First-principles data

Task: estimate the r2SCAN+U result for maricite-type NaFePO$_4$.
Answer: electron effective mass m$_n$* (density of states) 1.0 m_0, effective density of states in the conduction band at 300 K 2.6e+19 cm^-3, energy distance to the next-lowest conduction band with the same spin orientation 0.17 eV, hole DOS mass m$_{dh}$ 27 m_0, effective DOS N$_v$ (T = 300 K) 3.4e+21 cm^-3 and VB1–VB2 splitting in the spin channel of the VBM 0.00 eV

Q: What does r²SCAN give for Na$_2$Ca$_3$PuO$_6$ (space group #12)?
A: The electron effective mass m$_n$* (density of states) is 14 m_0, the effective density of states in the conduction band at 300 K is 1.4e+21 cm^-3, the energy distance to the next-lowest conduction band with the same spin orientation is 0.53 eV, the effective mass of holes is 15 m_0, the hole DOS mass m$_{dh}$ is 8.8 m_0 and the effective DOS N$_v$ (T = 300 K) is 6.6e+20 cm^-3.

Q: What does r2SCAN+U give for Ba2CeWO6 (space group P-1)?
A: The electron effective mass m$_n$* (density of states) is 1.9 m_0, the effective density of states in the conduction band at 300 K is 6.4e+19 cm^-3, the energy distance to the next-lowest conduction band with the same spin orientation is 0.10 eV, the hole DOS mass m$_{dh}$ is 38 m_0, the effective DOS N$_v$ (T = 300 K) is 5.8e+21 cm^-3 and the VB1–VB2 splitting in the spin channel of the VBM is 0.74 eV.

Task: estimate the r²SCAN result for BaGe(SO$_4$)$_2$ (space group #166).
Answer: electron effective mass m$_n$* (density of states) 6.6 m_0, effective density of states in the conduction band at 300 K 4.2e+20 cm^-3, CB1–CB2 separation 0.85 eV, effective mass of holes 1.8 m_0, hole DOS mass m$_{dh}$ 6.3 m_0 and effective DOS N$_v$ (T = 300 K) 4e+20 cm^-3

Q: What does r2SCAN+rVV10 give for alpha-GaGeTe?
A: The electron effective mass m$_n$* (density of states) is 0.86 m_0, the effective density of states in the conduction band at 300 K is 2e+19 cm^-3, the CB1–CB2 separation is 0.59 eV, the effective mass of holes is 0.23 m_0, the hole DOS mass m$_{dh}$ is 0.36 m_0 and the effective DOS N$_v$ (T = 300 K) is 5.4e+18 cm^-3.

Q: What does r2SCAN+U give for ZnMnIn$_2$O$_6$ (space group #146)?
A: The electron effective mass m$_n$* (density of states) is 3.3 m_0, the effective density of states in the conduction band at 300 K is 1.5e+20 cm^-3, the energy distance to the next-lowest conduction band with the same spin orientation is 0.58 eV, the energy of the opposite-spin conduction band minimum above the CBM is 0.79 eV, the effective mass of holes is 4.8 m_0 and the hole DOS mass m$_{dh}$ is 10 m_0.

Q: What does r²SCAN give for Y$_4$Cu$_6$MnS$_{10}$ (space group #2)?
A: The electron effective mass m$_n$* (density of states) is 1.9 m_0, the effective density of states in the conduction band at 300 K is 6.5e+19 cm^-3, the energy distance to the next-lowest conduction band with the same spin orientation is 0.06 eV, the effective mass of holes is 2.2 m_0, the hole DOS mass m$_{dh}$ is 3.4 m_0 and the effective DOS N$_v$ (T = 300 K) is 1.6e+20 cm^-3.

Q: What does r2SCAN+rVV10 give for Cs$_3$NaU$_3$S$_8$ (space group #166)?
A: The electron effective mass m$_n$* (density of states) is 6.0 m_0, the effective density of states in the conduction band at 300 K is 3.7e+20 cm^-3, the energy distance to the next-lowest conduction band with the same spin orientation is 0.02 eV, the energy of the opposite-spin conduction band minimum above the CBM is 0.87 eV, the effective mass of holes is 11 m_0 and the hole DOS mass m$_{dh}$ is 8.4 m_0.

Q: What does r2SCAN+U give for BiMn2O2(PO4) (space group Pnma)?
A: The electron effective mass m$_n$* (density of states) is 2.0 m_0, the effective density of states in the conduction band at 300 K is 7.2e+19 cm^-3, the energy distance to the next-lowest conduction band with the same spin orientation is 0.01 eV, the effective mass of holes is 2.6 m_0, the hole DOS mass m$_{dh}$ is 3.6 m_0 and the effective DOS N$_v$ (T = 300 K) is 1.7e+20 cm^-3.

Task: estimate the r²SCAN result for BaCr$_2$H$_6$ (space group #65).
Answer: electron effective mass m$_n$* (density of states) 1.1 m_0, effective density of states in the conduction band at 300 K 2.9e+19 cm^-3, energy distance to the next-lowest conduction band with the same spin orientation 0.58 eV, effective mass of holes 1.1 m_0, hole DOS mass m$_{dh}$ 1.1 m_0 and effective DOS N$_v$ (T = 300 K) 3e+19 cm^-3

Q: What does r²SCAN give for SrAg$_6$O$_4$ (space group #52)?
A: The electron effective mass m$_n$* (density of states) is 1.2 m_0, the effective density of states in the conduction band at 300 K is 3.2e+19 cm^-3, the CB1–CB2 separation is 0.40 eV, the effective mass of holes is 3.7 m_0, the hole DOS mass m$_{dh}$ is 4.1 m_0 and the effective DOS N$_v$ (T = 300 K) is 2.1e+20 cm^-3.

Q: What does r2SCAN+U give for Co$_2$B$_2$O$_5$ (space group #2)?
A: The electron effective mass m$_n$* (density of states) is 26 m_0, the effective density of states in the conduction band at 300 K is 3.3e+21 cm^-3, the energy distance to the next-lowest conduction band with the same spin orientation is 0.05 eV, the effective mass of holes is 11 m_0, the hole DOS mass m$_{dh}$ is 9.4 m_0 and the effective DOS N$_v$ (T = 300 K) is 7.2e+20 cm^-3.

Task: estimate the r2SCAN+rVV10 result for KMnSe$_2$ (space group #2).
Answer: electron effective mass m$_n$* (density of states) 4.8 m_0, effective density of states in the conduction band at 300 K 2.6e+20 cm^-3, energy distance to the next-lowest conduction band with the same spin orientation 0.08 eV, effective mass of holes 1.9 m_0, hole DOS mass m$_{dh}$ 4.1 m_0 and effective DOS N$_v$ (T = 300 K) 2.1e+20 cm^-3

Q: What does r²SCAN give for BaLu2O4 (space group Cmcm)?
A: The electron effective mass m$_n$* (density of states) is 0.61 m_0, the effective density of states in the conduction band at 300 K is 1.2e+19 cm^-3, the CB1–CB2 separation is 0.40 eV, the effective mass of holes is 4.3 m_0, the hole DOS mass m$_{dh}$ is 7.4 m_0 and the effective DOS N$_v$ (T = 300 K) is 5.1e+20 cm^-3.

Task: estimate the r2SCAN+rVV10 result for KNaHgSe$_2$ (space group #13).
Answer: electron effective mass m$_n$* (density of states) 0.38 m_0, effective density of states in the conduction band at 300 K 5.9e+18 cm^-3, CB1–CB2 separation 0.57 eV, effective mass of holes 1.4 m_0, hole DOS mass m$_{dh}$ 2.5 m_0 and effective DOS N$_v$ (T = 300 K) 1e+20 cm^-3

Task: estimate the r²SCAN result for Li2ZrTiRh2Sn2 (space group P-4m2).
Answer: electron effective mass m$_n$* (density of states) 2.1 m_0, effective density of states in the conduction band at 300 K 7.4e+19 cm^-3, CB1–CB2 separation 0.00 eV, effective mass of holes 1.1 m_0, hole DOS mass m$_{dh}$ 2.1 m_0 and effective DOS N$_v$ (T = 300 K) 7.5e+19 cm^-3

Task: estimate the r²SCAN result for KZnBr3·2H2O (space group P21/c).
Answer: electron effective mass m$_n$* (density of states) 0.40 m_0, effective density of states in the conduction band at 300 K 6.3e+18 cm^-3, CB1–CB2 separation 0.83 eV, effective mass of holes 6.0 m_0, hole DOS mass m$_{dh}$ 5.9 m_0 and effective DOS N$_v$ (T = 300 K) 3.6e+20 cm^-3

Task: estimate the r2SCAN+U result for LiPaMoO$_4$ (space group #12).
Answer: electron effective mass m$_n$* (density of states) 8.0 m_0, effective density of states in the conduction band at 300 K 5.7e+20 cm^-3, energy distance to the next-lowest conduction band with the same spin orientation 0.08 eV, effective mass of holes 7.4 m_0, hole DOS mass m$_{dh}$ 11 m_0 and effective DOS N$_v$ (T = 300 K) 8.9e+20 cm^-3

Task: estimate the r²SCAN result for KNpGeO$_5$ (space group #15).
Answer: electron effective mass m$_n$* (density of states) 11 m_0, effective density of states in the conduction band at 300 K 9e+20 cm^-3, energy distance to the next-lowest conduction band with the same spin orientation 0.00 eV, effective mass of holes 24 m_0, hole DOS mass m$_{dh}$ 15 m_0 and effective DOS N$_v$ (T = 300 K) 1.4e+21 cm^-3

Task: estimate the r²SCAN result for CaP$_2$ (space group #14).
Answer: electron effective mass m$_n$* (density of states) 1.5 m_0, effective density of states in the conduction band at 300 K 4.6e+19 cm^-3, CB1–CB2 separation 0.00 eV, effective mass of holes 0.74 m_0, hole DOS mass m$_{dh}$ 0.96 m_0 and effective DOS N$_v$ (T = 300 K) 2.3e+19 cm^-3

Q: What does r2SCAN+rVV10 give for Ba$_4$TeSe$_3$ (space group #47)?
A: The electron effective mass m$_n$* (density of states) is 0.88 m_0, the effective density of states in the conduction band at 300 K is 2.1e+19 cm^-3, the CB1–CB2 separation is 0.00 eV, the effective mass of holes is 0.76 m_0, the hole DOS mass m$_{dh}$ is 1.1 m_0 and the effective DOS N$_v$ (T = 300 K) is 3.1e+19 cm^-3.

Task: estimate the r²SCAN result for SrNb2O6 (space group C2/m).
Answer: electron effective mass m$_n$* (density of states) 1.8 m_0, effective density of states in the conduction band at 300 K 6e+19 cm^-3, CB1–CB2 separation 0.46 eV, effective mass of holes 2.4 m_0, hole DOS mass m$_{dh}$ 4.3 m_0 and effective DOS N$_v$ (T = 300 K) 2.2e+20 cm^-3

Task: estimate the r2SCAN+rVV10 result for Ba$_6$As$_2$SeS (space group #14).
Answer: electron effective mass m$_n$* (density of states) 3.8 m_0, effective density of states in the conduction band at 300 K 1.8e+20 cm^-3, energy distance to the next-lowest conduction band with the same spin orientation 0.00 eV, effective mass of holes 1.5 m_0, hole DOS mass m$_{dh}$ 1.3 m_0 and effective DOS N$_v$ (T = 300 K) 3.9e+19 cm^-3

Task: estimate the r²SCAN result for Ag$_2$Cd(CO$_3$)$_2$ (space group #148).
Answer: electron effective mass m$_n$* (density of states) 0.62 m_0, effective density of states in the conduction band at 300 K 1.2e+19 cm^-3, CB1–CB2 separation 1.60 eV, effective mass of holes 4.6 m_0, hole DOS mass m$_{dh}$ 9.6 m_0 and effective DOS N$_v$ (T = 300 K) 7.4e+20 cm^-3

Task: estimate the r2SCAN+rVV10 result for SnSe (space group P21/m).
Answer: electron effective mass m$_n$* (density of states) 0.44 m_0, effective density of states in the conduction band at 300 K 7.3e+18 cm^-3, CB1–CB2 separation 2.07 eV, effective mass of holes 0.15 m_0, hole DOS mass m$_{dh}$ 0.27 m_0 and effective DOS N$_v$ (T = 300 K) 3.6e+18 cm^-3
When SnSe (Pnma) is measured, the hole mass is 0.35 m_e (photoemission).

Q: What does r2SCAN+rVV10 give for CsBePaS$_4$ (space group #11)?
A: The electron effective mass m$_n$* (density of states) is 16 m_0, the effective density of states in the conduction band at 300 K is 1.7e+21 cm^-3, the CB1–CB2 separation is 0.00 eV, the effective mass of holes is 0.61 m_0, the hole DOS mass m$_{dh}$ is 1.7 m_0 and the effective DOS N$_v$ (T = 300 K) is 5.3e+19 cm^-3.

Q: What does r²SCAN give for In$_3$CrS$_6$ (space group #146)?
A: The electron effective mass m$_n$* (density of states) is 3.1 m_0, the effective density of states in the conduction band at 300 K is 1.3e+20 cm^-3, the energy distance to the next-lowest conduction band with the same spin orientation is 0.20 eV, the effective mass of holes is 3.6 m_0, the hole DOS mass m$_{dh}$ is 6.0 m_0 and the effective DOS N$_v$ (T = 300 K) is 3.7e+20 cm^-3.

Task: estimate the r2SCAN+U result for Mn(BF$_4$)$_2$ (space group #62).
Answer: electron effective mass m$_n$* (density of states) 17 m_0, effective density of states in the conduction band at 300 K 1.8e+21 cm^-3, energy distance to the next-lowest conduction band with the same spin orientation 0.00 eV, effective mass of holes 17 m_0, hole DOS mass m$_{dh}$ 18 m_0 and effective DOS N$_v$ (T = 300 K) 1.9e+21 cm^-3

Task: estimate the r2SCAN+rVV10 result for K$_3$NpTi$_2$Te$_6$ (space group #12).
Answer: electron effective mass m$_n$* (density of states) 1.1 m_0, effective density of states in the conduction band at 300 K 2.7e+19 cm^-3, energy distance to the next-lowest conduction band with the same spin orientation 0.14 eV, energy of the opposite-spin conduction band minimum above the CBM 0.59 eV, effective mass of holes 1.3 m_0 and hole DOS mass m$_{dh}$ 2.3 m_0

Task: estimate the r2SCAN+U+rVV10 result for KNaCo$_2$Br$_8$ (space group #1).
Answer: electron effective mass m$_n$* (density of states) 8.4 m_0, effective density of states in the conduction band at 300 K 6.2e+20 cm^-3, energy distance to the next-lowest conduction band with the same spin orientation 0.11 eV, effective mass of holes 7.6 m_0, hole DOS mass m$_{dh}$ 9.7 m_0 and effective DOS N$_v$ (T = 300 K) 7.6e+20 cm^-3

Task: estimate the r²SCAN result for SrSi(BO$_3$)$_2$ (space group #148).
Answer: electron effective mass m$_n$* (density of states) 2.1 m_0, effective density of states in the conduction band at 300 K 7.5e+19 cm^-3, CB1–CB2 separation 0.67 eV, effective mass of holes 2.9 m_0, hole DOS mass m$_{dh}$ 12 m_0 and effective DOS N$_v$ (T = 300 K) 1.1e+21 cm^-3

Task: estimate the r2SCAN+U result for RbNiScF$_6$ (space group #74).
Answer: electron effective mass m$_n$* (density of states) 6.1 m_0, effective density of states in the conduction band at 300 K 3.8e+20 cm^-3, energy distance to the next-lowest conduction band with the same spin orientation 0.26 eV, effective mass of holes 5.5 m_0, hole DOS mass m$_{dh}$ 15 m_0 and effective DOS N$_v$ (T = 300 K) 1.4e+21 cm^-3